## HfZr5C3N3 (Cm), -2.4% biaxial strain in the (001) plane
DFT (r2SCAN) results
length of lattice vector a: 12.10 Å
b-axis length: 3.150 Å
lattice constant c: 7.987 Å
ρ: 8.154 g/cm3
average distance from each atom to its closest neighbor: 2.254 Å
d_min(C–first shell): 2.240 Å

## SrAuIn2Ge (I4mm, No. 107)
DFT (r2SCAN) results
length of lattice vector a: 4.554 Å
lattice constant c: 11.88 Å
ρ: 7.909 g/cm3
average distance from each atom to its closest neighbor: 2.814 Å

## Hf4C3O (R-3m, No. 166)
DFT (r2SCAN) results
length of lattice vector a: 3.281 Å
lattice constant c: 31.91 Å
ρ: 12.83 g/cm3
average distance from each atom to its closest neighbor: 2.263 Å

## Ba5SrTi4O14 (Amm2, No. 38)
DFT (r2SCAN) results
length of lattice vector a: 5.647 Å
b-axis length: 5.647 Å
lattice constant c: 21.18 Å
ρ: 5.851 g/cm3
average distance from each atom to its closest neighbor: 2.164 Å
d_min(Ba–first shell): 2.688 Å

## wurtzite-kesterite Ag2ZnSiS4
DFT (r2SCAN) results
length of lattice vector a: 6.424 Å
b-axis length: 6.550 Å
lattice constant c: 10.15 Å
ρ: 4.366 g/cm3
average distance from each atom to its closest neighbor: 2.256 Å
β (conventional cell): 128.8 degrees
experiment: density = 4.366 g/cm³ (monoclinic, calculated from X-ray cell)

## UCoAl4 (P-62m, No. 189), uniaxially strained by +3% along [0001]
DFT-PBEsol results
length of lattice vector a: 8.971 Å
lattice constant c: 4.182 Å
ρ: 6.921 g/cm3
average distance from each atom to its closest neighbor: 2.554 Å
d_min(Co–first shell): 2.321 Å
longest Co bond length in the first coordination shell: 2.718 Å
experiment: unstrained UCoAl4 (P-62m): a = 9.161, c = 4.114 Å (293 K, diffraction)

## laitakarite (Bi4Se3), uniaxially strained by +1.2% along [11-20]
r2SCAN+D3(BJ) results
length of lattice vector a: 4.271 Å
lattice constant c: 40.54 Å
ρ: 8.283 g/cm3
average distance from each atom to its closest neighbor: 2.944 Å
d_min(Bi–first shell): 2.881 Å
longest Bi bond length in the first coordination shell: 3.090 Å
experiment: unstrained Bi4Se3 (hexagonal axes, R-3m): a = 4.27, c = 40 Å (single crystal, X-ray diffraction)

## Nb5CrMn4 (P4/mmm, No. 123), biaxially strained by -1.5% in the (001) plane
DFT-PBEsol results
length of lattice vector a: 2.989 Å
lattice constant c: 15.34 Å
ρ: 8.920 g/cm3
average distance from each atom to its closest neighbor: 2.608 Å
d_min(Cr–first shell): 2.620 Å
longest Cr bond length in the first coordination shell: 2.620 Å